[DFT-r2SCAN] Ho3PrS6 [P2_1/m]: volume = 24 Å³ per atom
[DFT-r2SCAN] Ti6Ga3Al [P21/m]: volume = 16 Å³ per atom
[r2SCAN+rVV10] C20H38N2O8 [P-1]: volume = 8 Å³ per atom
[r2SCAN+rVV10] K2Pb2Se2S [C2/m]: volume = 33 Å³ per atom
[DFT-r2SCAN] Ca3Pd4Sn4 [I-43m]: volume = 24 Å³ per atom
[DFT-r2SCAN] AuS2ScSeSn [Cmcm]: volume = 23 Å³ per atom
[DFT-r2SCAN] O8RbSe2Y [P-3m1]: volume = 19 Å³ per atom
[DFT-r2SCAN] Pb4GdSb3O13 [R3m]: volume = 15 Å³ per atom
[DFT-r2SCAN] CsNiS3Ta [P2_1/m]: volume = 23 Å³ per atom
[r2SCAN+rVV10] AsBr6CdK [P312]: volume = 33 Å³ per atom
[r2SCAN+rVV10] K3MnNp2Te6 [C2/m]: volume = 35 Å³ per atom
[r2SCAN+rVV10] C12H9BrN2 [P-1]: volume = 10 Å³ per atom [expt.: volume 10.86 Å³/atom (293 K, diffraction)]
[DFT-r2SCAN] Ba3Pb2BiO9 [P-1]: volume = 16 Å³ per atom
[DFT-r2SCAN] As4FeSi4 [P1]: volume = 18 Å³ per atom
[r2SCAN+rVV10] KCmTe2 [R-3m]: volume = 36 Å³ per atom
[DFT-r2SCAN] GeTiW [Pnma]: volume = 16 Å³ per atom
[DFT-r2SCAN] GaY2Zn5 [Cmcm]: volume = 18 Å³ per atom
[r2SCAN+rVV10] monoclinic indium monoselenide: volume = 27 Å³ per atom
[DFT-r2SCAN] AuH4LiRb2 [Fddd]: volume = 19 Å³ per atom
[DFT-r2SCAN] AsAuC2Sc4 [P-6m2]: volume = 17 Å³ per atom
[DFT-r2SCAN] ordered Hf0.5Zr0.5B2 [Immm]: volume = 10 Å³ per atom
[r2SCAN+rVV10] Br4KLiSr [P2_1/m]: volume = 31 Å³ per atom
[r2SCAN+rVV10] K2AgCu2Cl6 [C2/m]: volume = 25 Å³ per atom
[r2SCAN+rVV10] Cl6H4NRe [C2/c]: volume = 17 Å³ per atom
[DFT-r2SCAN] CaMgP [I4/mmm]: volume = 21 Å³ per atom
[r2SCAN+rVV10] MgPuRbTe3 [P2_1/m]: volume = 38 Å³ per atom
[DFT-r2SCAN] Au6GaZn5 [Cmmm]: volume = 16 Å³ per atom
[r2SCAN+rVV10] C15H12AuNO2 [P-1]: volume = 10 Å³ per atom
[DFT-r2SCAN] Sn [P6/mmm]: volume = 28 Å³ per atom [expt.: Sn (I41/amd): volume 27.06 Å³/atom (298 K, diffraction)]
[r2SCAN+rVV10] ordered RbMg0.25Cd0.75Cl3 [Im-3m]: volume = 27 Å³ per atom
[DFT-r2SCAN] YCmS3 [Cmcm]: volume = 23 Å³ per atom
[DFT-r2SCAN] CaSn7 [Fm-3m]: volume = 27 Å³ per atom